Calculated properties

## Cs2CrClBr5 in I4mm, no spin
AM05 results
remark: doubtful: it includes the strain energy of another functional's geometry
total energy with respect to the ferromagnetically initialized calculation: 842.8 meV per Cr atom

## ilmenite LiNbO3
DFT-r2SCAN results
average volume per atom: 11.1 A^3/atom
measured: volume = 11.26 Å³/atom (diffraction)

## O12 Sc6 W1 in R-3, 3 GPa
LAK results
theoretical lowest direct bandgap: 3.740 eV

## Ge2 Hf2 Ni4 Si2 Zr1 in Immm
PET-OMat-S (machine-learned potential) results
remark: without LO-TO splitting
highest Γ-point phonon frequency: 390 1/cm

## FeRhPt in I4mm
MS-B86bl results
remark: not the ground state
formation energy from the elements: -0.15 eV per atom

## LiCd2GaTe4 in I-4
DFT-r2SCAN results
C33: 47.54 GPa
C44: 18.90 GPa
isotropic Poisson ratio (VRH): 0.315
polycrystalline longitudinal sound velocity: 3.242 km s⁻¹
transverse elastic wave velocity in the polycrystal: 1.683 km s⁻¹
Debye temperature (elastic): 176.3 K

## C8 Si6 Ta1 V1 in Pm
DFT-PBEsol results
average volume per atom: 11.0 A^3/atom

## Au1 Bi1 Pd5 in P4/mmm
WC results
remark: doubtful: it includes the strain energy of another functional's geometry
formation energy from the elements: -0.11 eV per atom

## ReWS3Se in P3m1
r2SCAN+D3(BJ) results
electronic density of states near the Fermi level (within about 0.4 eV): 0.309 states/eV per atom
degree of spin polarisation around EF: 54.25 %
Hill shear modulus: 26.46 GPa
modulus of elasticity (Hill average): 68.43 GPa
C11: 146.6 GPa
C12: 85.84 GPa

## Hg1 Pb1 S1 Se1 in P3m1
evGW@r2SCAN results
theoretical bandgap energy: 1.05 eV

## Mo1 Nb2 V1 in P4/mmm
MACE-MPA-0 (machine-learned potential) results
remark: without LO-TO splitting
highest Γ-point phonon frequency: 238 1/cm

## Ti4Mn in I4/m
DFT (LDA) results
remark: doubtful: it includes the strain energy of another functional's geometry
formation energy from the elements: -0.12 eV per atom

## C34H20F4O2 in P-1, 6 GPa
mBEEF results
theoretical lowest direct bandgap: 1.064 eV

## RbCrTe2O8 in P-3
vdW-DF2 results
remark: doubtful: it relaxed to a cell whose proportions differ from the given one's by over 8%
average volume per atom: 17.6 A^3/atom

## Ti4NiRh in P4/mmm, -3% biaxial strain in the (001) plane, other dimensions held
DFT-r2SCAN results
remark: doubtful: the average over energy may be far from the value at the Fermi level itself, and can even change the other way
electronic density of states near the Fermi level (within about 0.2 eV): 0.598 states/eV per atom

## Al1 In2 N5 Sc2 in R-3m, R-3m configuration, 25% heteroatomic pairs
MACE-MPA-0 (machine-learned potential) results
Debye temperature (elastic): 611.8 K